At the TPSS level, In4SbAs3 (P3m1, no. 156) (under biaxial strain of +1.6% in the (0001) plane) shows a volume of 31.6 Å³ per atom.
At the DFT (PBEsol) level, GaAlN2 (Pmc21, no. 26) shows a lowest optical phonon at the zone centre (negative if imaginary) of 140.1 cm⁻¹, a mean electronic relative permittivity of 5.163 and a long-wavelength refractive index (mean over directions) of 2.272. Experiment gives Al0.5Ga0.5N (alloy, P63mc) an electronic permittivity of 4.4 (film, in the basal plane, infrared ellipsometry).
According to DFT (PBE), LiRhCuBi (F-43m, no. 216) has a volume of 16.6 Å³ per atom.
At the DFT (PBE) level, a freestanding sheet of zirconium(IV) sulfide (lattice fixed to that of PtS2) shows an ionization potential of 6.25 eV.
At the DFT (r2SCAN) level, V12AlSn3 (Pmmm, no. 47) shows a volume of 14.7 Å³ per atom.
According to MACE-MPA-0 (machine-learned potential), monoclinic cobalt monogermanide (sheared by +4.5% between the [010] and [100] axes) has an energy relative to the unstrained cell of 7.680 meV/atom and a shear stress of 4.109 GPa.
At the DFT (PBE) level, Zr2Cr6Fe11 (R-3m, no. 166) shows a calculated gap between filled and empty bands at the mesh's k-points, which can be wider than the band gap (0 if under 0.1 eV) of 0.00 eV.
At the DFT (PBEsol) level, tetracobalt nitride (Pm-3m, no. 221) (↑↓↑↓ spin stacking of (111) planes) shows a volume of 9.7 Å³ per atom.
At the r2SCAN+rVV10 level, HfZrS4 (P2/m, no. 10) (remark: doubtful) shows a mean electron effective mass of 0.58 electron masses.
According to PET-OMAD-S (machine-learned potential), Ga5BN4As2 (P3m1, no. 156) has a formation energy of -0.30 eV per atom.
According to DFT (PBE), Si5C4Ge (Cm, no. 8) (sheared by +4.5% between the [100] and [010] axes) has a density of states within about 0.2 eV of the Fermi level of 0.112 states/eV per atom, an energy relative to the unstrained cell of 6.349 meV/atom and a shear stress of 3.735 GPa.
According to GFN1-xTB (tight binding), NbW3Se8 (P-6m2, no. 187) (remark: without LO-TO splitting) has a highest zone-center phonon frequency of 309 cm⁻¹.